[DFT (r2SCAN)] α-Ca3Al2N4: splitting of the top two valence bands = 0.00 eV
[DFT (r2SCAN)] tricobalt tetraselenide (Co3Se4) (space group C2/m): volume per atom = 16.9 Å³/atom [measured: volume = 16.29 Å³/atom (diffraction)]
[hybrid DFT (HSE06)] PtSeS (space group P21/m): calculated Eg = 0.68 eV
[r2SCAN+rVV10] C14H9ClN2O2 (space group P21): effective mass of holes in the b direction = 2.2 m_e, hole band mass in a direction inclined at 19° to [001] = 38 m_e
[DFT (r2SCAN)] Fr2EuAgF6 (space group Fm-3m): number of electrons in occupied 2p states per F atom = 5.7, occupied F 2p band center relative to the valence band maximum = -3.48 eV
[DFT (r2SCAN)] La12Fe6Bi (space group Im-3): number of electrons in occupied 5d states per La atom = 2.3, band center ε_5d − EF of occupied La states = -1.44 eV, number of electrons in occupied 4f states per La atom = 0.1, band center ε_4f − EF of occupied La states = -1.13 eV, number of electrons in occupied 3d states per Fe atom = 6.8, band center ε_3d − EF of occupied Fe states = -2.22 eV
[DFT (r2SCAN)] La5Ir2Zn5 (space group C2/m): average net Bader charge per La atom = 1.31 e, average net Bader charge per Ir atom = -1.68 e, average net Bader charge per Zn atom = -0.64 e
[DFT (r2SCAN)] CrFeRh2 (space group Pmmm): largest on-site spin moment (sphere-integrated) = 3.23 μ_B
[DFT (r2SCAN)] AgSnO(PO4) (space group C2/c): splitting of the top two valence bands = 0.19 eV
[DFT (r2SCAN)] Ca7Sn2GeN2 (space group Cmmm): real part ε1 of the complex permittivity for 633 nm light = 11, imaginary part of the dielectric constant at a wavelength of 633 nm = 10
[DFT (r2SCAN)] BaCa2Ga4 (space group Immm): volume per atom = 27.7 Å³/atom
[DFT (r2SCAN)] Ag3Au6Ge (space group P21/m): average net Bader charge per Ag atom = 0.25 e, average net Bader charge per Au atom = -0.19 e, average net Bader charge per Ge atom = 0.41 e